Computed values

Q: What does optB88-vdW give for body-centered orthorhombic BeH₂?
A: The elastic modulus C33 is 90.7 GPa, the elastic modulus C44 is 32.8 GPa and the elastic modulus C66 is 22.9 GPa.

Task: estimate the r²SCAN+rVV10, Reuss's bound at 300 K result for ulexite (NaCaB₅O₆(OH)₆·5H₂O).
Answer: B_0 38 GPa

Task: estimate the optB88-vdW result for beryllium carbide (Be₂C) (space group #225).
Answer: enthalpy of formation -0.34 eV atom⁻¹
Experimentally, it has a formation enthalpy of -117.2 kJ/mol (298 K).

Task: estimate the revPBE+D3 result for Bi₄O₉B₂ (space group #14).
Answer: static ε_r 34.5

Q: What does rVV10 give for Cs₃Sb₂Br₉ (space group #164)?
A: The enthalpy of formation is -1.22 eV atom⁻¹.

Task: estimate the r²SCANh result for AlOCl (space group #59).
Answer: enthalpy of formation -2.65 eV atom⁻¹
As measured, it has a formation enthalpy of -794.8 kJ/mol, or -2.746 eV/atom (powder, 298 K, solution calorimetry).

Q: What does DFT (PBEsol) give for SrIn2As2 (space group P63/mmc)?
A: The shear modulus (isotropic average) is 30.4 GPa, the Young's modulus (isotropic average) is 75.6 GPa, the isotropic transverse contraction ratio is 0.244, the elastic modulus C11 is 92.0 GPa, the elastic modulus C12 is 27.5 GPa and the elastic modulus C13 is 28.7 GPa.

Task: estimate the DFT (PBEsol) result for cesium palladium selenide (Cs₂PdSe₈) (space group #142).
Answer: computed band gap E_g 1.14 eV

Task: estimate the DFT (r2SCAN) result for BSb (space group #216).
Answer: E_coh 4.06 eV atom⁻¹

Task: estimate the PBE+D3 result for Cd4As2I3 (space group Pa-3).
Answer: enthalpy of formation -0.32 eV atom⁻¹

Q: What does rev-vdW-DF2 give for trogtalite (CoSe₂)?
A: The longitudinal sound velocity is 5.15 km s⁻¹, the speed of sound (shear) is 3.10 km s⁻¹ and the Debye temperature T_D is 402 K.
In experiments on it, the Debye temperature is 345 K (calorimetric, low-temperature specific heat).

Q: What does PBE0 give for chernovite-(Y) (YAsO₄)?
A: The enthalpy of formation is -2.52 eV atom⁻¹.

Q: What does r²SCAN+U give for Yb-211 (CuYb₂BaO₅)?
A: The enthalpy of formation is -2.84 eV atom⁻¹.

Task: estimate the CAM-B3LYP result for SnGeS₃ (space group #14) (after r2SCAN+rVV10 structural relaxation).
Answer: computed band gap E_g 4.79 eV
In experiments on SnGeS3 (P21/c), the band gap is 2.23 eV.

Q: What does vdW-DF3-opt2 give for MnGa₄ intermetallic (space group #229)?
A: The spin contribution to the Mn magnetic moment is 1.13 Bohr magnetons.
As measured, it has an ordered moment of 0.8 μB (for Mn, at 1.5 K, by neutron powder diffraction, on a polycrystal).

Task: estimate the HSEsol result for Tl2Cu2SnS4 (space group Ibam).
Answer: computed minimum direct band gap 1.62 eV

Task: estimate the HSEsol result for pyrite-type SiAs2 (space group Pa-3).
Answer: unit-cell parameter a 5.979 Å
In experiments on SiAs2 (Pa-3), a = 6.023 Å (diffraction).

Q: What does r²SCAN+D4 give for aluminate sodalite WAl₆Ca₄O₁₆ (space group #217)?
A: The volume per atom is 15.1 A^3/atom.
As measured, it has a volume of 14.85 Å³/atom (diffraction).

Q: What does revTPSS give for NaCl-type HfC?
A: The shear modulus (isotropic average) is 191 GPa, the Young's modulus (isotropic average) is 455 GPa, the isotropic transverse contraction ratio is 0.195, the elastic modulus C11 is 545 GPa, the elastic modulus C12 is 100 GPa and the elastic modulus C13 is 100 GPa.
Measurements on it find a shear modulus of 193 GPa (B1 NaCl), a Young's modulus of 460 GPa, a Poisson's ratio of 0.18 (298 K), a C11 of 500 GPa and a C12 of 114 GPa (B1 NaCl, 298 K).

Q: What does vdW-DF-cx give for rock-salt YbTe (remark: the same as its TO mode, since it is a metal in this method)?
A: The long-wavelength LO phonon frequency ω_LO is 125 cm⁻¹.
Experiment gives YbTe (Fm-3m) a zone-centre LO phonon of 145 cm⁻¹ (IR).

Q: What does DFT (PBE) give for 2-MnP₄ (space group #2)?
A: The enthalpy of formation is -0.39 eV atom⁻¹.

Q: What does vdW-DF-cx give for ZnBi₂B₂O₇ (space group #32)?
A: The enthalpy of formation is -1.87 eV atom⁻¹.

Q: What does rev-vdW-DF2 give for corundum-type Ta₂Mg₄O₉?
A: The volume per atom is 10.9 A^3/atom.
Experiment gives it a volume of 10.82 Å³/atom (diffraction).

Task: estimate the DFT (PBEsol) result for YAg₂ intermetallic (space group #139).
Answer: enthalpy of formation -0.35 eV atom⁻¹
Measurements on YAg2 (I4/mmm) find a formation enthalpy of -79.8 kJ/mol (high-temperature direct synthesis calorimetry).